Computed values

* Na₃LiBr₄ (P-43m): PBE bulk modulus K 15 GPa
* 1T-TiSSe (P3m1): rev-vdW-DF2 bulk modulus K 38 GPa
* Sc₄Ga₃AlN₈ (P3m1): PET-OMat-S (machine-learned potential) bulk modulus K 149 GPa
* HfTiC₂ (P4/mmm): PBEsol bulk modulus K 255 GPa
* Cs₂TiWI₆ (P-3m1): PET-MAD-S 1.6 (machine-learned potential) bulk modulus K 18 GPa
* Pb₂HfTiO₆ (P4mm): PBEsol bulk modulus K 130 GPa
* Sn₂CGe (P-4m2): PET-OMAD-S (machine-learned potential) bulk modulus K 79 GPa
* CrNbO₄ (Pmn2₁): PBEsol bulk modulus K 90 GPa; vs experimental value: CrNbO4 (alloy, P42/mnm): bulk modulus = 180 GPa
* K₂CdZnAs₂ (P-6m2): PET-OMat-S (machine-learned potential) bulk modulus K 27 GPa
* ScGaO₃ (Pm-3m): MACE-MPA-0+D3(BJ) (machine-learned potential) bulk modulus K 200 GPa
* SnO (Pmn2₁): rVV10 bulk modulus K 20 GPa; vs experimental value: SnO (P4/nmm): bulk modulus = 35 GPa
* Lu2TaNbO8 (C2): SevenNet-l3i5 (machine-learned potential) bulk modulus K 153 GPa
* B₃AlP₄ (P-4m2): PBEsol bulk modulus K 140 GPa
* Heusler MnCo2Sb (Fm-3m): PET-OMat-S (machine-learned potential) bulk modulus K 151 GPa
* KZn₄As₃ (P4/mmm): PET-OMAD-S (machine-learned potential) bulk modulus K 36 GPa
* GaAl₂N₃ (I-4m2): PBEsol bulk modulus K 198 GPa
* Sc3Y2N5 (I4/mmm): PBEsol bulk modulus K 188 GPa
* anti-La2O3-type Mg₃Sb₂: SevenNet-0 (machine-learned potential) bulk modulus K 41 GPa; vs experimental value: bulk modulus = 38 GPa (trigonal CaAl2Si2-type, 300 K, equation of state fit to powder XRD)
* CSi₇ (P-4m2): GFN1-xTB (tight binding) bulk modulus K 107 GPa
* Sc2AlGaO6 (Cm): MACE-MPA-0 (machine-learned potential) bulk modulus K 146 GPa
* CaZn₂O₃ (C2): rigid-ion Morse (force field) bulk modulus K 116 GPa
* In₂AlSb₂As (P3m1): PBEsol bulk modulus K 50 GPa
* In₃AlP₂Sb₂ (R3m): PBE bulk modulus K 48 GPa
* rock-salt LiCl (Fm-3m): r²SCAN+rVV10 bulk modulus K 37 GPa; vs experimental value: bulk modulus = 29.8 GPa (rocksalt, 293 K)
* WMo₃S₈ (Imm2): MACE-MPA-0+D3(BJ) (machine-learned potential) bulk modulus K 74 GPa
* zincblende SiGe: GFN1-xTB (tight binding) bulk modulus K 76 GPa
* alpha-Sn (Fd-3m): GFN1-xTB (tight binding) bulk modulus K 59 GPa; vs experimental value: bulk modulus = 42.5 GPa (semiconducting form)
* Al₂O₃ (R-3): SevenNet-0 (machine-learned potential) bulk modulus K 187 GPa; vs experimental value: Al2O3 (R-3c): bulk modulus = 250 GPa (ceramic, hot-pressed, density 3.92 g/cm3, ultrasonic velocity)
* NaCl-type KH: PBEsol bulk modulus K 15 GPa; vs experimental value: bulk modulus = 15.6 GPa (powder, high-pressure X-ray diffraction)
* chalcopyrite MgSnAs2 (I-42d): r²SCAN+D3(BJ) bulk modulus K 56 GPa
* MgCo₃O₄ (P3m1): MACE-MPA-0 (machine-learned potential) (remark: not the ground state) bulk modulus K 140 GPa
* Ge₅SiN₈ (R-3m): PET-MAD-S 1.6+D3(BJ) (machine-learned potential) bulk modulus K 252 GPa